Computed values

| Formula | Space group | System | lab value | Functional | Remark | Result |
|---|---|---|---|---|---|---|
| brannerite-type CdV2O6 | C2/m | (010) surface, 7.1 Å film | - | DFT (PBEsol) | - | CBM depth below vacuum 4.71 eV |
| GeSb2Se2Te2 | R3m | sheet, 1 layer | - | DFT-LDA | doubtful | CBM depth below vacuum 5.77 eV |
| cubic ordered IrAl0.75Ga0.25 | Im-3m | - | - | PET-OMAD-S (machine-learned potential) | - | formation energy from the elements -0.79 eV atom⁻¹ |
| hexagonal SnMn3 | P63/mmc | - | - | DFT (PBE) | doubtful | near-Fermi-level density of states (DOS, window half-width ≈ 0.2 eV) 0.927 states/eV per atom; spin polarisation near the Fermi level 19.53 % |
| hexagonal SnCu3 | P63/mmc | - | - | r2SCAN meta-GGA | - | near-Fermi-level density of states (DOS, window half-width ≈ 0.4 eV) 0.246 states/eV per atom |
| monoclinic TiGeSi2O8 | C2 | - | - | r2SCAN+D3(BJ)-ATM | doubtful: it includes the strain energy of another functional's geometry | mixing energy relative to GeSiO4 and TiSiO4 in the C2221 structure 5.750 meV/atom |
| cubic InPd | Pm-3m | (110) facet, film thickness 9.2 Å | - | DFT (PBEsol) | - | near-Fermi-level density of states (DOS, window half-width ≈ 0.2 eV) 0.388 states/eV per atom |
| monoclinic Bi4Sb4Te5Se7 | P2/m | - | - | PBE+D3(BJ) | - | mixing energy relative to BiSbTe3 and BiSbSe3 in the C2/m structure -4.701 meV/atom |
| orthorhombic ordered Hf0.5Ti1.5N | Amm2 | (010) facet, film thickness 13.9 Å | - | rev-vdW-DF2 | - | near-Fermi-level density of states (DOS, window half-width ≈ 0.2 eV) 0.693 states/eV per atom |
| In4GaBP3As3 | Cm | - | - | PET-MAD-S 1.6 (machine-learned potential) | - | formation energy from the elements -0.26 eV atom⁻¹ |
| Rh2Al9 | P21/c | (001) surface, 13.0 Å film | - | SevenNet-0 (machine-learned potential) | - | surface formation energy 1.07 J m⁻² |
| zinc-blende CdTe | F-43m | - | band gap 1.5 eV (bulk) | r2SCAN meta-GGA | - | calculated bandgap 1.17 eV |
| orthorhombic CoMnB | Fmmm | - | - | revPBE | - | magnetic moment per atom 0.71 μB/atom |
| rhombohedral WNbS4 | R3m | Ta replacing Nb, 1 out of 4 | - | vdW-DF-cx | - | near-Fermi-level density of states (DOS, window half-width ≈ 0.4 eV) 0.348 states/eV per atom |
| trigonal ordered InP0.5As0.5 | P3m1 | Ge replacing In (next to 1 As and 3 P), doped with 12.5% germanium | - | DFT (PBEsol) | - | calculated energy gap between occupied and unoccupied states 0.000 eV |
| trigonal Hg3Cd2MgTe6 | P3m1 | neutral Te vacancy (next to 3 Hg and 1 Mg), 36-atom supercell, elemental reference states | - | DFT-LDA | doubtful: it includes the strain energy of another functional's geometry | E_form 2.61 eV |
| orthorhombic BaSi (barium monosilicide) | Cmcm | (001) facet, film thickness 10.2 Å | - | revPBE+D3(BJ) | - | calculated bandgap 0.00 eV |
| orthorhombic NiFeB2 | Pmn21 | (100) facet, film thickness 4.6 Å | - | r2SCAN meta-GGA | doubtful | near-Fermi-level density of states (DOS, window half-width ≈ 0.2 eV) 0.397 states/eV per atom |
| tetrataenite (FeNi) | - | (101) facet, film thickness 8.1 Å | - | DFT (PBEsol) | - | work function Φ 5.05 eV |
| cubic NbLi3S4 | P-43m | As replacing S, doped with 6.25% arsenic | - | r2SCAN meta-GGA | - | a-axis length 6.065 Å; mean dopant-site bond length (CN = 4) 2.699 Å |
| monoclinic Cu3InO2 | P2 | (100) facet, film thickness 4.6 Å | - | DFT (PBE) | - | average distance from each atom to its closest neighbor 1.924 Å; z_max − z_min of the slab's atomic positions 3.018 Å; smallest interatomic separation 1.829 Å |
| YRu3B2 | P6/mmm | - | a = 5.475, c = 3.027 Å (powder X-ray diffraction) | r2SCAN meta-GGA | - | a-axis length 5.484 Å; lattice parameter c 3.017 Å |
| FeOCl-type hafnium chloronitride | - | 2D sheet, 2L | - | PBE+D3(BJ) | - | average distance from each atom to its closest neighbor 2.277 Å; geometric thickness (center to center of the outermost atoms) 13.62 Å; average layer-to-layer distance 8.040 Å |
| Si6C5Ge | P1 | Bi substituting for Ge, 1 in 4 | - | r2SCAN meta-GGA | doubtful: it includes the strain energy of another functional's geometry | energy of substitution 3.65 eV |
| Au | Im-3m | (111) surface, 17.8 Å film | - | WC | - | near-Fermi-level density of states (DOS, window half-width ≈ 0.2 eV) 0.306 states/eV per atom |
| NaSc2AgO4 | C2/m | - | - | MACE-MPA-0+D3(BJ) (machine-learned potential) | - | bulk modulus B 114 GPa |
| tetragonal ordered KBr0.5I0.5 | P4/mmm | S replacing Br, 1 out of 8 | - | DFT (PBE) | - | total spin magnetic moment of the cell 1 Bohr magnetons; largest on-site spin moment 0.398 Bohr magnetons |
| trigonal W2Ta | P-3m1 | (10-10) facet, film thickness 7.9 Å | - | DFT (PBE) | - | surface formation energy 3.38 J m⁻² |
| orthorhombic NbTiHfN3 | Imm2 | - | - | MACE-MPA-0 (machine-learned potential) | - | lowest ω_opt(Γ) (< 0 if imaginary) 71.16 1/cm |
| rhombohedral Ga7AsP3Sb3 | R3 | - | - | DFT (PBEsol) | doubtful: it includes the strain energy of another functional's geometry | mixing energy relative to Ga7As4Sb3 and Ga7P4Sb3 in the R3 structure 1.054 meV/atom |
| fcc calcium metal | Fm-3m | (110) facet, film thickness 7.8 Å | - | PBE+D3(BJ) | - | surface formation energy 0.66 J m⁻² |
| ThCr2Si2-type Co2SrP2 | - | (101) facet, film thickness 7.1 Å | - | DFT (PBE) | - | work function Φ 4.15 eV |